hybrid DFT (HSE06) run on SrSbO2Cl in Cmcm, (100) facet, 5.6 Å film finished: calculated band gap = 3.19 eV
PBEsol+D3(BJ) run on ordered Mg0.5Cd0.5S0.5Se0.5 in P4/mmm, (110) facet, 16.3 Å film finished: calculated band gap = 0.00 eV
DFT (LDA) run on Sn2BaGe2 in I4/mmm finished: calculated band gap = 0.00 eV
DFT (r2SCAN) run on IrPtGeSi3 in Cm finished: calculated band gap = 0.00 eV
HISS run on HNiOCl in P63mc finished: calculated band gap = 5.40 eV
DFT (LDA) run on Sn4AuNi2 in R-3m finished: calculated band gap = 0.00 eV
N12 run on Sn4AuPt in P4/mmm, (101) facet, 15.2 Å film finished: calculated band gap = 0.00 eV
HISS run on SnPdS in Pca21 finished: calculated band gap = 0.44 eV
hybrid DFT (HSE06) run on BiIrSb in P21/c, (100) facet, 18.3 Å film finished: calculated band gap = 0.00 eV
HSE06+D3(BJ) run on rhombohedral tungsten(IV) sulfide, 2D slab, 2 layers finished: calculated band gap = 1.90 eV; vs experimental value: WS2 (R3m): optical gap 2.12 eV (nanostructure, 1 layer, 12 K, reflection contrast)
DD-RSH-CAM run on ZrBi2SrO6 in R3 finished: calculated band gap = 4.81 eV
PBEsol+D3 run on Al5GaN5P in R3 finished: calculated band gap = 2.35 eV